Calculated properties

Formula  Space group  Case  experimental value  Theory  Volume [Å3/atom]
rhombohedral Mn2P2S3Se3  R3, no. 146  +0.5% isotropic strain within the (0001) plane  -  r2SCAN+rVV10  22
orthorhombic Lu2Ru3Si5  Ibam, no. 72  -  Lu2Ru3Si5 (P4/mnc): volume 15.69 Å³/atom (diffraction)  PBE  16